- Pb2SbBr [P3m1]: HSE06 calculated band-gap energy 0.60 eV
- BiNbTe4 [Imma], +1% biaxial strain in the (010) plane: optB88-vdW strain energy per atom 0.905 meV/atom, direction-averaged in-plane stress σip (positive for tension) 0.417 GPa
- molybdenum: r2SCAN+rVV10 bulk modulus K 277 GPa [observed: bulk modulus 271 GPa]
- L12 Pd3Fe, +2.4% biaxial strain in the (001) plane: PBEsol volume 14.2 Å3/atom
- ordered Ge0.25Si0.75 [R3m], +2% biaxial strain in the (0001) plane, other dimensions held: GFN1-xTB (tight binding) lowest q = 0 optical phonon frequency ν_opt (minus sign if imaginary) 82.12 cm^-1
- ordered Sn1.25Si0.75C [Pm], on the lattice of Ge5Si3C4: PBE electronic DOS in a window of about ±0.4 eV centered on the Fermi energy 0.107 states/eV per atom
- ordered Ge0.25Si0.75O2 [C2], -0.8% biaxial strain in the (100) plane: HSE06@PBE calculated minimum direct energy gap 6.747 eV
- calcium titanium trioxide [Pm-3m], on the lattice of SrTiO3: PBEsol (remark: without LO-TO splitting) highest-frequency Γ mode without LO–TO splitting 538 cm^-1
- AlTaO4 [I41md], +1.5% biaxial strain in the (001) plane: PBE a 6.632 Å, unit cell dimension c 5.908 Å, ρ 6.950 g/cc, avg. NN distance rNN 1.923 Å, shortest O–neighbor distance in the first coordination shell 1.908 Å, first-shell O bond distance (max.) 2.053 Å [observed: unstrained AlTaO4 (alumotantite, Pbcn): density 7.47 g/cm³]
- ordered Si0.5Sn0.5 [P63mc], at 6 GPa: HSE06@PBE calculated minimum direct energy gap 1.193 eV
- Tl2InVF6 [Fm-3m]: PET-OMat-S (machine-learned potential) C11 61.36 GPa, C12 21.55 GPa, C44 -23.80 GPa
- indium trichloride, freestanding sheet: r2SCAN formation energy from the elements -1.37 eV per atom
- TaSbCl [P3m1]: PBE+D3(BJ) ρ 8.763 g/cc, avg. NN distance rNN 2.670 Å, a 3.146 Å, unit cell dimension c 7.477 Å, avg. NN distance at the Cl site (3 neighbors) 2.523 Å
- indium(II) selenide [I4/mcm], -1% uniaxial strain along [001]: LAK calculated band-gap energy 0.45 eV [observed: unstrained InSe (phase not stated): band gap 1.23 eV (single crystal, 298 K, indirect)]
- AgAuCuSn [P3m1], -3% biaxial strain in the (0001) plane: PBEsol volume 18.7 Å3/atom
- PtPdAuCd [P2/m], +3% biaxial strain in the (001) plane: PBEsol first-shell Au bond distance (max.) 2.975 Å, relative change in the (001) interplanar spacing -2.709 %
- TaMo3As4 [Pmm2]: r2SCAN+rVV10 electronic DOS in a window of about ±0.4 eV centered on the Fermi energy 0.469 states/eV per atom
- CuBr [Pa-3], at 2 GPa: HSE06 calculated minimum direct energy gap 1.815 eV [observed: CuBr (zinc blende, F-43m) at ambient pressure: band gap 3.05 eV (298 K)]
- BaRu2As2 [I4/mmm], at 20 GPa: PBEsol volume 17.3 Å3/atom
- maricite sodium manganese orthophosphate, -0.5% biaxial strain in the (100) plane: r2SCAN (remark: not the ground state) volume 11.8 Å3/atom [observed: unstrained NaMnPO4 (Pnma): volume 11.46 Å³/atom (diffraction)]
- ordered W0.5Mo0.5Te2 [Cm], at 3 GPa: r2SCAN+D3(BJ) volume 24.0 Å3/atom
- ZnSnS2 [P-6m2]: rev-vdW-DF2 ρ 3.738 g/cc, avg. NN distance rNN 2.437 Å, a 3.843 Å, unit cell dimension c 17.25 Å, avg. NN distance at the Zn site (3 neighbors) 2.237 Å
- AgHF2 [R-3m], on the lattice of NaHF2: r2SCANh calculated minimum direct energy gap 2.688 eV
- BaSrTi2O6 [P4/mmm], -1% uniaxial strain along [110]: PBE average transverse strain 0.270 %
- Se [C2/m]: r2SCAN shortest Se–neighbor distance in the first coordination shell 2.617 Å, first-shell Se bond distance (max.) 3.138 Å
- magnetite (Fe3O4) [Fd-3m]: LDA electronic DOS in a window of about ±0.4 eV centered on the Fermi energy 0.532 states/eV per atom, degree of spin polarisation around EF -59.92 %, highest spin magnetic moment among all atomic sites 3.412 μB [observed: ordered moment 3.7 μB (powder, for Fe, 298 K, B (octahedral) site, room temperature uncertain)]
- La3Al [Pm-3m]: MACE-MPA-0 (machine-learned potential) bulk modulus K 36 GPa
- Be3CdS2Te2 [R3m]: MACE-MPA-0 (machine-learned potential) lowest q = 0 optical phonon frequency ν_opt (minus sign if imaginary) 44.60 cm^-1
- InGaAlN3 [Imm2]: PET-MAD-S 1.6 (machine-learned potential) (remark: without LO-TO splitting) highest-frequency Γ mode without LO–TO splitting 645 cm^-1
- MoSi2-type FeAl2: PET-OMat-S (machine-learned potential) (remark: without LO-TO splitting) highest-frequency Γ mode without LO–TO splitting 459 cm^-1
- Ru3Cu2NiAl6 [Cmmm], -1.2% uniaxial strain along [010]: PET-MAD-S 1.6 (machine-learned potential) strain energy per atom 1.698 meV/atom, uniaxial normal stress (compression negative) -3.535 GPa
- MgRe4O8 [R-3m]: PBEsol electronic DOS in a window of about ±0.4 eV centered on the Fermi energy 0.235 states/eV per atom